Sn2Zn2SSe2Te (No. 25)
functional: HSE06
theoretical band gap: 0.00 eV

rutile niobium dioxide
functional: HISS
theoretical band gap: 0.00 eV
measured: NbO2 (I41/a): band gap = 0.88 eV

Cu2LaMgP2 (No. 164)
functional: HSE06
lowest optical phonon at the zone centre (negative if imaginary): 105.0 cm⁻¹

Cu3PtCa2 (No. 166)
functional: PET-OMat-S (machine-learned potential)
remark: without LO-TO splitting
highest zone-center phonon: 215 cm⁻¹

ZrTaAlC (P-6m2)
functional: LAK
density of states within about 0.2 eV of the Fermi level: 0.361 states/eV per atom

Pt3SnZrSe10 (No. 156), at 1.5 GPa
functional: r²SCAN+D3(BJ)
lowest optical phonon at the zone centre (negative if imaginary): 20.68 cm⁻¹

hexagonal AlPdY
functional: PBEsol
resistivity from phonons at 300 K (in the basal plane): 65.19 μΩ cm
resistivity from phonons at 300 K (along c): 21.26 μΩ cm
electron-phonon coupling constant λ: 0.499
electrons' mean free path at 300 K: 3.780 nm

Zn3MgS2Se2 (No. 38)
functional: PBEsol
formation energy: -0.87 eV per atom

SnPb2S2Se (No. 156)
functional: optPBE-vdW
elastic Debye temperature: 207.0 K

Ge2C3 (No. 12)
functional: HSE06
volume: 10.7 Å³ per atom

CuLaBaSe3 (No. 63)
functional: WC
volume: 27.2 Å³ per atom

SiGe (No. 199)
functional: r2SCAN
density of states within about 0.4 eV of the Fermi level: 0.107 states/eV per atom

Ag2AuZr (No. 25)
functional: PET-MAD-S 1.6 (machine-learned potential)
remark: doubtful: it relaxed to a cell whose proportions differ from the given one's by over 8%
formation energy: -0.20 eV per atom

LiKRbP (No. 186)
functional: PET-OMat-S (machine-learned potential)
remark: without LO-TO splitting
highest zone-center phonon: 294 cm⁻¹

Zn2Cd2CaTe5 (No. 160), -1.5% uniaxial strain along [0001]
functional: HSE06
volume: 34.1 Å³ per atom

Sc4P3Se (No. 221)
functional: HSE12s
density of states within about 0.2 eV of the Fermi level: 0.171 states/eV per atom

AlFeMnMo (No. 99)
functional: LAK
density of states within about 0.2 eV of the Fermi level: 0.372 states/eV per atom
mean Fermi velocity: 2.694 10⁵ m/s

α-boron (No. 166)
functional: B3LYP
theoretical smallest direct gap: 3.149 eV
measured: B (amorphous): smallest direct gap = 2.08 eV (298 K, onset of direct absorption, tentative assignment, 0.37 um film, optical absorption)

LaOH (No. 216)
functional: r2SCAN
formation energy: -2.40 eV per atom

Ti3Si4C7 (R3m), +2% biaxial strain in the (10-10) plane, other dimensions held
functional: r2SCAN
theoretical band gap: 0.88 eV

Pb2SrTe3 (No. 164)
functional: HSE06
theoretical band gap: 1.73 eV

Cd2SrWO6 (C2/m)
functional: Hartree-Fock
elastic Debye temperature: 365.0 K

In2SiSTe2 (No. 156)
functional: PBEsol
remark: doubtful: it relaxed to a cell whose proportions differ from the given one's by over 8%
elastic constant C33: 44.44 GPa
elastic constant C44: 10.76 GPa
Poisson's ratio (Hill average): 0.368
longitudinal speed of sound in a polycrystal: 3.191 km/s
transverse speed of sound in a polycrystal: 1.459 km/s
elastic Debye temperature: 167.8 K

Al2Ga3N2Sb3 (No. 119)
functional: r2SCAN
density of states within about 0.2 eV of the Fermi level: 0.280 states/eV per atom

RuTi4 (No. 87)
functional: r2SCAN
density of states within about 0.2 eV of the Fermi level: 1.255 states/eV per atom

BeZnSi2As4 (No. 82)
functional: PBEsol
remark: doubtful
static dielectric constant: 13.1

SrLiAs (No. 187)
functional: PBEsol+D3
volume: 23.1 Å³ per atom
measured: SrLiAs (Pnma): volume = 23.13 Å³/atom (295 K, diffraction)

AgNiZn2 (P4/mmm)
functional: PET-OMat-S (machine-learned potential)
remark: without LO-TO splitting
highest zone-center phonon: 209 cm⁻¹

RuTiCN (No. 119)
functional: r2SCAN
density: 7.425 g/cm³
mean distance to the nearest neighbour: 2.107 Å
lattice constant a: 4.294 Å
lattice constant c: 8.488 Å
mean distance from the Ru site to its 6 nearest neighbours: 2.145 Å

TiLi2K2Se4 (No. 21), +0.75% shear strain between [100] and [001]
functional: PBEsol
remark: without LO-TO splitting
highest zone-center phonon: 448 cm⁻¹

CoRuZrSc (No. 99), +2.4% biaxial strain in the (100) plane
functional: PBEsol
remark: without LO-TO splitting
highest zone-center phonon: 286 cm⁻¹

In2NaRbSi2 (No. 99)
functional: vdW-DF2
formation energy: 0.07 eV per atom